First-principles data

Hg3Mg8PtS12 (P1), ISPIN = 1 by DFT (r2SCAN) => volume per atom 23 Å³/atom
Ba5Sb2O2 (P4/mmm) by DFT (r2SCAN) => volume per atom 34 Å³/atom
GaLiPo2 (I-42d) by DFT (r2SCAN) => volume per atom 33 Å³/atom
AgCdCe (P63/mmc) by DFT (r2SCAN) => volume per atom 24 Å³/atom
La8Pt17Sb14 (I4cm) by DFT (r2SCAN) => volume per atom 22 Å³/atom
CaO7Ti3 (Pnma) by DFT (r2SCAN) => volume per atom 13 Å³/atom
B2Rh6Sn5 (P-62m) by DFT (r2SCAN) => volume per atom 16 Å³/atom [measured: volume 15.92 Å³/atom (diffraction)]
Li2InAlTe4 (I-4) by HSE06+D3 => volume per atom 29 Å³/atom
PbZrO4 (P2/c) by r²SCAN+rVV10 => volume per atom 13 Å³/atom
La2SnSb (R-3m) by r²SCAN+rVV10 => volume per atom 35 Å³/atom
As8Cd7HfSb8Sn8 (P1) by r²SCAN+rVV10 => volume per atom 31 Å³/atom
Co3MnSi4 (R3) by DFT (r2SCAN) => volume per atom 11 Å³/atom